- I2 Mo1 P2 W1 (P-6m2, no. 187), at a pressure of 4 GPa: TPSS density of states N(E) averaged over approximately EF ± 0.2 eV 0.591 states/eV per atom
- PbSn3O8 (Cmmm): GGA-PBEsol E_form -1.52 eV/atom
- Ag4 Ni3 (I4/mmm, no. 139): LDA (VWN) (remark: doubtful: the run may have ended in a false, metastable or unconverged electronic or spin state) magnetic moment per atom 0.00 μB/atom
- Mn2 O6 Re1 (P4_2/mnm, no. 136): PBE+U a-axis length 4.666 Å, lattice constant c 9.358 Å
- Li2 Se6 Ta1 V1 (R3, no. 146): GGA-PBEsol (remark: doubtful: the gap is so narrow that the bands may be inverted) me* 0.55 m₀
- Fe1 S3 Sc1 (Pm-3m, no. 221): DFT-LDA (remark: doubtful) magnetic moment per atom 0.48 μB/atom
- Mo1 Re1 Se8 Ta2 (P3m1, no. 156): PBE+D3(BJ) volume 20.4 A^3/atom
- Bi1 Li2 Nb1 O6 (R3, no. 146), uniaxially strained by +0.5% along [0001]: PET-OMat-S (machine-learned potential) volume 11.6 A^3/atom
- Br1 I2 Pb1 Rb1 (P4/mmm, no. 123), at a pressure of 2 GPa: PET-OMAD-S (machine-learned potential) volume 41.7 A^3/atom
- rock-salt TiC (Fm-3m), at 5 GPa: r²SCAN volume 10.0 A^3/atom [lab value: TiC (Fm-3m) at ambient pressure: volume 10.13 Å³/atom (diffraction)]
- gallium(III) phosphide, ε_biax = -1% in the (001) plane: PET-OMat-S (machine-learned potential) E_strain 1.805 meV per atom, mean in-plane stress σ∥ (positive = tensile) -1.372 GPa
- ordered Ba0.5Sr0.5F2 (P4/nmm, no. 129): PET-MAD-S 1.6 (machine-learned potential) E_form -4.24 eV/atom